Calculated properties

r2SCAN meta-GGA predicts that Pd2AuGe4 (R-3m) has a σ_abs/V for a small spherical nanoparticle in water at λ = 400–700 nm of 14 μm²/μm³ and a σ_abs/V for a small spherical nanoparticle in water at λ = 700–1350 nm of 4.1 μm²/μm³.
r2SCAN+rVV10 gives HfAgCsCl6 (P-31c, No. 163) a Cs 5p orbital occupancy per atom of 6.0, a DOS-weighted average of E − E_VBM over occupied Cs 5p states of -7.03 eV, an Ag 4d orbital occupancy per atom of 9.9, a DOS-weighted average of E − E_VBM over occupied Ag 4d states of -1.36 eV, a Hf 5d orbital occupancy per atom of 2.4 and a Cl 3p orbital occupancy per atom of 5.5.
r2SCAN shifted to the HSE06 gap+SOC gives Pb2GeBr6 (P-31m, No. 162) a n∞ of 2.31, an electronic part of the relative permittivity (εel) of 5.32, a RI at 589 nm of 2.47, a zero-frequency electronic birefringence Δn(0) of 0.096, a refractive-index anisotropy at 589 nm of 0.122 and a threshold energy for direct absorption of 1 per micrometer of 2.98 eV.
r2SCAN meta-GGA predicts that Al9Ir2 (P21/c, No. 14) has a cell volume per atom of 16 Å³ per atom. Experiment gives it a volume of 16.23 Å³/atom (diffraction).
r2SCAN shifted to the HSE06 gap+SOC gives YSrTlCl6 (P-31c, No. 163) a threshold energy for direct absorption of 1 per micrometer of 5.10 eV, a calculated excess of the optical onset over the energy gap of 0.06 eV, a threshold energy for direct absorption of 10 per micrometer of 5.38 eV, an α_direct at λ = 589 nm of 0.00 per μm and a theoretical maximum power conversion efficiency of a 0.5 μm thick solar cell from direct absorption of 0.0 %.
r2SCAN+rVV10 shifted to the HSE06 gap gives C10H10Cl4N6Zn (Cmc21) a threshold energy for direct absorption of 1 per micrometer of 4.32 eV, a calculated excess of the optical onset over the energy gap of 0.03 eV, a threshold energy for direct absorption of 10 per micrometer of 4.77 eV, an α_direct at λ = 589 nm of 0.00 per μm and a theoretical maximum power conversion efficiency of a 0.5 μm thick solar cell from direct absorption of 0.0 %.
r2SCAN meta-GGA gives Al6VTi (P4/mmm, No. 123) a plasma frequency of 4.49 eV, a √⟨v_F²⟩ of 5.27 ×10⁵ m/s, a bulk resistivity × electron mean free path of 15.0 ×10⁻¹⁶ Ω m², a minimum unscreened plasma frequency of 4.37 eV, a highest plasma frequency ωp in any direction of 4.71 eV and a resistivity–mean free path product along the best axis of 14.0 ×10⁻¹⁶ Ω m².
r2SCAN meta-GGA gives Zn4Au3Cu4 (Immm, No. 71) a width of the photon-energy range with hyperbolic dispersion of 0.00 eV and an average interband dielectric loss factor ε″ over the 800–2500 nm band of 31.
r2SCAN meta-GGA gives alpha-Ba2P2O7 a stiffness matrix element C11 of 111 GPa, a stiffness matrix element C12 of 36.5 GPa, a stiffness matrix element C13 of 41.1 GPa, a stiffness matrix element C22 of 101 GPa, a stiffness matrix element C23 of 38.5 GPa and a stiffness matrix element C33 of 87.4 GPa.
r2SCAN meta-GGA gives NbSnSb (Fddd) an average volume of niobium atoms by Bader partitioning of 16.3 Å^3, an average volume of tin atoms by Bader partitioning of 24.3 Å^3 and an average volume of antimony atoms by Bader partitioning of 26.0 Å^3.
r2SCAN+rVV10 predicts that Pb2NaKCl6 (R3, No. 146) has a bulk modulus of 24 GPa.
r2SCAN meta-GGA gives GaMgLaGe2 (P3m1, No. 156) a nearest-neighbour Ga–Ge distance of 2.62 Å, a nearest-neighbour Mg–Ge distance of 2.64 Å and a nearest-neighbour La–Ge distance of 3.09 Å.
HSE06 hybrid DFT gives C11H13BrN2O2 (P21, No. 4) a calculated Eg^dir of 4.18 eV and a calculated band gap including spin-orbit coupling of 4.18 eV.
r2SCAN meta-GGA gives Al3ZnBa4 (Pmm2, No. 25) an average volume of barium atoms by Bader partitioning of 35.3 Å^3, an average volume of zinc atoms by Bader partitioning of 38.5 Å^3 and an average volume of aluminum atoms by Bader partitioning of 38.6 Å^3.
r2SCAN meta-GGA gives TiTa5Mo6 (Immm) a ΔEf of -0.2 eV/atom.
r2SCAN+U gives GaInMn2O6 (R3, No. 146) a modulus of the gallium nuclear quadrupole coupling e²Qq/h of 9.44 MHz and a highest ν_NQR(Ga) of 4.72 MHz.
r2SCAN meta-GGA predicts that Ca3Rh3Zn8 (Immm) has an unscreened intraband plasma energy of 3.80 eV, a minimum Drude plasma frequency over polarization directions of 2.35 eV, an energy of the lowest-lying plasmon of 11.31 eV, a −ε1/ε2 at 633 nm of 0.56, an opaque-surface solar absorptance α_sol of 31 % and a visible transmittance T_vis at a film thickness of 10 nm of 27 %.
r2SCAN+rVV10 predicts that PdCsH (Cmcm, No. 63) has a stiffness matrix element C44 of 8.0 GPa, a stiffness matrix element C55 of 1.3 GPa and a stiffness matrix element C66 of 3.7 GPa.
r2SCAN meta-GGA gives TiSc5N6 (C2/m, No. 12) an imaginary part of the interband dielectric function at 0.5 eV of 4.8, an imaginary part of the interband dielectric function at 0.75 eV of 1.3, an imaginary part of the interband dielectric function at 1 eV of 0.59, an imaginary part of the interband dielectric function at 1.25 eV of 0.31, an imaginary part of the interband dielectric function at 1.5 eV of 0.15 and an imaginary part of the interband dielectric function at 2 eV of 0.45.
r2SCAN meta-GGA predicts that BiSnAg4 (F-43m, No. 216) has a cell volume per atom of 21 Å³ per atom.
r2SCAN meta-GGA predicts that EuAu2Al2 (P4/nmm) has an electric field gradient Vzz at Eu of 5.45 ×10²¹ V/m², a ηQ(Eu) of 0.01, a modulus of the europium nuclear quadrupole coupling e²Qq/h of 119 MHz and a highest ν_NQR(Eu) of 35.7 MHz.
HSE06 hybrid DFT gives C16H10N2OS (P-1, No. 2) a calculated energy band gap of 2.5 eV.
r2SCAN meta-GGA predicts that GaRhV2 (Pmmn, No. 59) has a maximum spin moment within an atomic sphere of 1.19 μ_B and a relative energy of the lowest-lying non-altermagnetic spin structure (lowest altermagnet taken as zero) of -4.4 meV per magnetic atom.
r2SCAN meta-GGA predicts that Hf3Ta2Ge3 (P63/mcm) has an unscreened intraband plasma energy of 2.85 eV, a minimum Drude plasma frequency over polarization directions of 2.16 eV, an energy of the lowest-lying plasmon of 19.73 eV, an opaque-surface solar absorptance α_sol of 46 %, a visible transmittance T_vis at a film thickness of 10 nm of 19 % and a width of the photon-energy range with hyperbolic dispersion of 0.00 eV.